Formula, Space group, System, Theory, Remark, Result, expt.
InGa2Se4, "Cc, No. 9", -, r²SCAN+rVV10, -, "lattice thermal conductivity along the a axis at room temperature from the Boltzmann transport equation with r2SCAN 0.56 W/m·K; component of the lattice thermal conductivity tensor along b at room temperature (DFT-r2SCAN, BTE) 0.45 W/m·K; c-axis κ_lat at room temperature from first-principles Boltzmann transport (r²SCAN) 0.30 W/m·K; phonon mean-free-path at a normalised accumulated thermal conductivity of 0.5 at room temperature (Peierls–Boltzmann equation, r²SCAN) 8.0 nm; r2SCAN-BTE orientationally averaged lattice thermal conductivity at room temperature in the isotopically pure limit 0.44 W/m·K; Γ_4ph/Γ_total of heat-carrying phonons at room temperature (r2SCAN, BTE) 31.0 %", -
Ti2Zn3Al3, "Pmmm, No. 47", -, GGA-PBEsol, -, modulus of rigidity (G) 84 GPa; E 202 GPa, -
Ti3V2O11, C2, -, r²SCAN+U, -, compression modulus 172 GPa, -
CaGeTe2, "R-3m, No. 166", -, r²SCAN+rVV10, -, mass density 5.19 g/cc; decomposition energy (negative if stable) 101 meV atom⁻¹; cohesion energy 3.72 eV atom⁻¹, -
GeTe, "P63mc, No. 186", NM calculation, r²SCAN+rVV10, -, mass density 5.69 g/cc; cohesion energy 3.28 eV atom⁻¹; DOS at the Fermi level 0.07 per eV per atom, "GeTe (R3m): density = 6.2 g/cm³ (approximate), cohesive energy = 589 kJ/mol (heats of formation)"
YAg, "Cmcm, No. 63", -, r²SCAN, -, average volume per atom 25 Å3/atom, YAg (Pm-3m): volume = 23.52 Å³/atom (diffraction)
InSb3O6, "I-42m, No. 121", (110) surface plane, r²SCAN+rVV10, perhaps lowered by a distortion, surface formation energy 0.8 J m-2, -
Hf4Zr6Rh9AuSn2Bi8, "P-4, No. 81", -, r²SCAN, -, average volume per atom 22 Å3/atom, -
SnO, "P31c, No. 159", -, r²SCAN+rVV10, -, mass density 5.92 g/cc; decomposition energy (negative if stable) 129 meV atom⁻¹; cohesion energy 4.49 eV atom⁻¹, "SnO (P4/nmm): density = 6.45 g/cm³ (given as specific gravity), cohesive energy = 837.1 kJ/mol, or 4.338 eV per atom (atomisation enthalpy at 298 K)"
Bi2Se2S, "Pnma, No. 62", -, r²SCAN's bands fitted to HSE06's (with spin-orbit coupling), -, "electronic band gap used (HSE06 hybrid functional, spin-orbit effects included) 0.90 eV", -
SiO2, "Cc, No. 9", (001) surface plane, r²SCAN, may be polar, surface formation energy 1.4 J m-2, "SiO2 (amorphous): mean surface energy = 0.259 J/m² (296 K, surface in air, HF solution calorimetry)"
CsAgSiTe3, "P213, No. 198", temperature: 300, "Boltzmann equation in PET-MAD, on a structure that the potential relaxed and DFT didn't", -, "off-diagonal share of the lattice thermal conductivity at room temperature in an MLIP-based BTE calculation 77.29 %; fraction of the scattering of heat-carrying phonons arising from four-phonon (4ph) processes at room temperature in a Boltzmann transport calculation with a machine learning interatomic potential (MLIP) 9.2 %; thermal-conductivity-weighted median phonon mean free path at room temperature from the BTE with a machine-learning interatomic potential 6.4 nm; lattice thermal conductivity κa at room temperature (Boltzmann transport, ML potential) 0.15 W/m·K; κL along b at room temperature (BTE, MLIP) 0.15 W/m·K; MLIP-based BTE lattice thermal conductivity along c at room temperature 0.15 W/m·K", -